Calculated properties

crystal & space group & case & method & result & experimental value \\
\hline
half-Heusler GeNiZr & - & - & hybrid DFT (HSE06) & least vertical distance from the electrons' band to the next, near its edge, in HSE06, up to 5 eV 1.82 eV & - \\
O2PdV & R-3m & - & DFT (r2SCAN) & formation energy -1.8 eV/atom & - \\
SrMg2Si2O7 & Cmcm & - & DFT (r2SCAN) & formation energy -3.1 eV/atom & - \\
BF7S & P6_3mc & - & hybrid DFT (HSE06) & theoretical least direct gap 7.98 eV & - \\
CsCuPSe2Te & P2_1/c & - & hybrid DFT (HSE06) & theoretical least direct gap 2.20 eV; theoretical band gap with spin-orbit coupling 1.95 eV & - \\
r-BN & - & - & DFT (r2SCAN) & largest coupling of a longitudinal thickness vibration 0.9 %; largest longitudinal piezoelectric strain coefficient 3.4 pC/N; largest longitudinal piezoelectric stress coefficient 0.36 C/m²; largest transverse coefficient e31,f of a clamped film 0.43 C/m²; largest longitudinal piezoelectric voltage coefficient 132.3 mV m/N; largest harvesting figure e31,f²/ε 3.5 GPa & - \\
AlO11Sr2Ta3 & R-3c & - & DFT (r2SCAN) & volume 12 Å³/atom & - \\
GaO4V & P2_1/c & - & DFT (r2SCAN) & bulk modulus 54 GPa & - \\
half-Heusler CoSbTi & - & - & DFT (r2SCAN) & lattice thermal conductivity along a at 300 K by the Boltzmann equation in r2SCAN 24.97 W/(m K); lattice thermal conductivity along b at 300 K by the Boltzmann equation in r2SCAN 24.97 W/(m K); lattice thermal conductivity along c at 300 K by the Boltzmann equation in r2SCAN 24.97 W/(m K); free path beyond which half of the heat is carried at 300 K by the Boltzmann equation in r2SCAN 88.6 nm; mean lattice thermal conductivity with one isotope of each element at 300 K by the Boltzmann equation in r2SCAN 25.54 W/(m K); share of the heat-carrying phonons' scattering that is by four-phonon collisions at 300 K by the Boltzmann equation in r2SCAN 3.0 % & thermal conductivity 25 W/(m K) (300 K), thermal conductivity 12 W/(m K) (300 K) \\
ordered Sn0.5Ge0.5F3 & R-3 & - & r2SCAN+rVV10 & formation energy -2.6 eV/atom & - \\
Cu2InBSe4 & I-4 & - & Boltzmann equation in r2SCAN & share of the lattice thermal conductivity that is tunnelling between modes in r2SCAN at 300 K 4.00 %; ratio of the best direction's lattice thermal conductivity to the worst's at 300 K by the Boltzmann equation in r2SCAN 1.03; lattice thermal conductivity in its worst direction at 300 K by the Boltzmann equation in r2SCAN 3.23 W/(m K); mean width of the phonons, as a share of their frequency, in r2SCAN at 300 K 3.1 %; mean lattice thermal conductivity at 300 K by the Boltzmann equation in r2SCAN 3.30 W/(m K) & - \\
α-NaO3V & C2/c & - & DFT (r2SCAN) & electronic permittivity by r2SCAN 3.17 & - \\
Br2Pd & R-3 & - & strained cells' stresses (r2SCAN) & longitudinal modulus, as AMSET was given it 15 GPa & - \\
O4Ra2Si(40-1) & C2/m & - & DFT (r2SCAN) & surface energy 0.5 J/m2 & - \\
TaBi7H2 & C2/m & - & DFT (r2SCAN) & magnetic moment 0.0 μB/atom & - \\
Ag4Sn & I4/m & - & r2SCAN+rVV10 & shear modulus 26 GPa; Young's modulus 71 GPa & - \\
LuPt2Sb2Sc & I-42d & temperature: 300, grain: 50 & Boltzmann equation in PET-MAD, on a structure that the potential relaxed and DFT didn't & mean lattice thermal conductivity in grains of 50 nm at 300 K by the Boltzmann equation in a learned potential 2.83 W/(m K) & - \\
AlKN3Ta & Cc & - & r2SCAN+rVV10 & volume 14 Å³/atom & - \\
Cr2NbN3 & P63/mmc & - & DFT (r2SCAN) & shear modulus 202 GPa; Young's modulus 493 GPa & - \\
Bi2SnTe4 & R-3m & temperature: 300 & r2SCAN+rVV10 & lattice thermal conductivity along c at 300 K by the Boltzmann equation in r2SCAN 0.59 W/(m K) & - \\
Ag2HgSiTe4 & Pc & - & perturbation theory (r2SCAN) & electronic permittivity, as AMSET was given it 10.1 & - \\
Nb3Cu & P4/nmm & (103) surface & DFT (r2SCAN) & surface energy 2.3 J/m2 & - \\
Tl3AsTe3 & P213 & (221) surface & r2SCAN+rVV10 & surface energy 0.3 J/m2 & - \\
CdGaInO6Sn & R3 & - & hybrid DFT (HSE06) & formation energy -1.6 eV/atom & - \\